PBEsol predicts that Sc3AlN4 in P4/mmm (+1.2% uniaxial strain along [110]) has a lattice parameter a of 3.127 Å, a c-axis lattice parameter of 8.694 Å, a volumetric mass density of 4.258 g/cm³, a mean nearest-neighbour distance of 2.113 Å, a minimum first-shell coordination distance d_min of Sc of 2.102 Å and a d_max from Sc to its first coordination shell of 2.278 Å.

EAM (force field) predicts that AgPtMo3W3 in Pmmm has a bulk elastic modulus of 163 GPa.

PBE+D3(BJ) gives ZrHfS4 in P-3m1 (remark: without LO-TO splitting) a top zone-centre optical mode of 346 cm-1.

rSCAN gives YB12 in Fm-3m a volume per atom of 8.0 Å^3/atom. Measurements on YB12 (Fm-3m) find a volume of 8.11 Å³/atom (diffraction).

PBEsol gives GeSiO4 in Cmmm (+1.6% biaxial strain in the (001) plane) a lowest optical phonon frequency at Γ (imaginary shown as negative) of 186.8 cm-1 and a mean high-frequency relative permittivity of 3.926.

rev-vdW-DF2 predicts that Ag4NCl in P-6m2 has a DOS within ~0.2 eV of EF of 0.236 states/eV per atom.

optB88-vdW gives NbW2Ge3Si3 in I4mm a volume per atom of 15.1 Å^3/atom.

SevenNet-0 (machine-learned potential) predicts that HgAu2SiTe4 in I-42m (remark: without LO-TO splitting) has a top zone-centre optical mode of 295 cm-1.

PBE+D3(BJ) gives Mo2SeTe3 in P3m1 an elastic stiffness coefficient c33 of 68.40 GPa, an elastic stiffness coefficient c44 of 27.55 GPa and a Poisson's ratio (Voigt–Reuss–Hill average) of 0.187.

LDA gives Sn4AgAuCu4 in Pm (with the lattice vectors of Pd4AuAgSn4) a mean nearest-neighbour distance of 2.654 Å and a ⟨d⟩ from the Cu site to its 11 NNs of 2.818 Å.

LDA gives BiCuSbCl in P3m1 a formation energy from the elements of -0.20 eV per atom.

PBE predicts that L10 MnPd in P4/mmm (remark: not the ground state) has a total magnetic moment per atom of 2.22 μ_B/atom.

PET-OMat-S (machine-learned potential) predicts that Ti4HfC2N3 in Imm2 (+2% biaxial strain in (001), no Poisson relaxation) has a strain energy of 15.90 meV per atom and an average of the two in-plane principal stresses (tension taken as positive) of 11.74 GPa.

PBEsol gives CdPbS2 in R-3m (with the lattice vectors of PbCdSe2) a lowest optical phonon frequency at Γ (imaginary shown as negative) of -50.63 cm-1.

PBEsol gives SnSiO4 in C2221 (+2% biaxial strain in the (001) plane) a volume per atom of 16.7 Å^3/atom.

r²SCAN gives HfLi8O6 in R-3 (+3.6% biaxial strain in (0001), no Poisson relaxation) a reciprocal of the direction-averaged inverse hole effective mass of 1.327 m0.

rigid-ion Morse (force field) predicts that Sn3Sr2BaO9 in P4/mmm (+1.6% biaxial strain in (001), no Poisson relaxation) has a strain energy of 7.660 meV per atom and an average of the two in-plane principal stresses (tension taken as positive) of 5.372 GPa.

PET-MAD-S 1.6+D3(BJ) (machine-learned potential) gives LiAsBr4 in R-3m a Voigt–Reuss–Hill shear modulus of 14.13 GPa, a VRH-averaged elastic modulus E of 37.59 GPa, an elastic stiffness coefficient c11 of 48.59 GPa, an elastic stiffness coefficient c12 of 23.36 GPa, an elastic stiffness coefficient c13 of 31.42 GPa and an elastic stiffness coefficient c33 of 74.88 GPa.

LDA predicts that FeSi in P63/mmc (from an initial WZ structure) has a total magnetic moment per atom of 0.00 μ_B/atom. When FeSi (phase not stated) is measured, the saturation moment per atom is 0.1 μB (5 K, disordered alloy, per Fe atom, magnetisation measurements).

HSE06@PBE gives PtSn3S6Se2 in Cm a calculated smallest valence-to-conduction band gap at the same k-point of 1.412 eV.

GW (G₀W₀@PBE) gives layered CoLiO2 in R-3m a calculated smallest valence-to-conduction band gap at the same k-point of 1.919 eV.

PBEsol predicts that Zr3HfO8 in Amm2 (+1.5% axial strain along [100] at fixed cross-section) has a strain energy of 2.714 meV per atom and a uniaxial stress σ (positive in tension) of 5.580 GPa.

LDA gives ZnHgSe2 in P3m1 a formation energy from the elements of -0.39 eV per atom.

PET-OMAD-S+D3(BJ) (machine-learned potential) gives NaLi2As in Fm-3m a Voigt–Reuss–Hill shear modulus of 32.31 GPa, a VRH-averaged elastic modulus E of 76.42 GPa, an elastic stiffness coefficient c11 of 70.55 GPa, an elastic stiffness coefficient c12 of 24.94 GPa, an elastic stiffness coefficient c44 of 40.81 GPa and a Poisson's ratio (Voigt–Reuss–Hill average) of 0.183.

r²SCAN gives GaAlN2 in Pmc21 a static dielectric constant of 9.0.

LDA gives AlIn3O6 in R3 (+1.6% (0001) biaxial strain) a reciprocal of the direction-averaged inverse hole effective mass of 2.751 m0.

PBEsol predicts that Al2CoRu in I4/mmm has a formation energy from the elements of -0.62 eV per atom.

LDA gives PbZnSe2 in R3m a reciprocal of the direction-averaged inverse hole effective mass of 0.617 m0.

PBE gives InGaSb2 in C2/m a lattice parameter a of 7.954 Å, a lattice parameter b of 3.295 Å, a c-axis lattice parameter of 8.031 Å, a volumetric mass density of 6.799 g/cm³, a mean nearest-neighbour distance of 2.949 Å and a β angle of the conventional unit cell of 96.58 degrees.

SevenNet-l3i5 (machine-learned potential) gives Ga6BSi2 in P-62m a volume per atom of 16.4 Å^3/atom.

PBEsol predicts that NiMn in Amm2 has a lattice parameter a of 4.008 Å, a lattice parameter b of 2.507 Å, a c-axis lattice parameter of 4.262 Å, a volumetric mass density of 8.812 g/cm³ and a mean nearest-neighbour distance of 2.459 Å.

PBE gives Al5Au2 in I4/mmm (at 8 GPa) a DOS within ~0.2 eV of EF of 0.327 states/eV per atom.